Q: What does rMS-RPBEl give for a (10-10) film of Ca2Au6Sb (about 11 Å thick (on the ordered crystal's own axes))?
A: The workfunction is 3.64 eV.

Task: estimate the r2SCAN+D3(BJ) result for the (11-20) surface of MgSc4PdCu2 (R-3m) (9.3 Å film).
Answer: workfunction 3.66 eV

Task: estimate the MVS result for BaSiP₂O₈ (C2/m, No. 12).
Answer: calculated widest band gap in the vicinity of the Fermi level 6.660 eV and calculated HOMO-LUMO energy gap ΔEHL 6.660 eV

Q: What does DFT-PBEsol give for a neutral native tin interstitial (Snᵢ) in SnCu₆O₈ (Fm3̄m, No. 225) (30-atom host supercell)?
A: The near-Fermi-level density of states (DOS, window half-width ≈ 0.4 eV) is 0.478 states/eV per atom.

Task: estimate the HISS result for a 2D form of Sn₃Zr₂S₇Se₃ (Cm, No. 8) (2-layer slab).
Answer: calculated direct band gap 2.121 eV

Q: What does DFT-HSE06 give for the (11-20) surface of MgSn2As2 (R-3m) (8.1 Å film) (remark: doubtful: this k-mesh is coarse for a metal)?
A: The ionization energy is 4.74 eV.

Q: What does DFT-PBEsol give for the neutral nitrogen interstitial (Nᵢ) in Au₅PdCa₈ (I4̄, No. 82) (28-atom host supercell)?
A: The near-Fermi-level density of states (DOS, window half-width ≈ 0.4 eV) is 0.517 states/eV per atom.

Q: What does DFT-r2SCAN give for CaZn2P2 (P-3m1)?
A: The V/N is 19.0 Å3/atom.
Experiment gives it a volume of 19.31 Å³/atom (diffraction).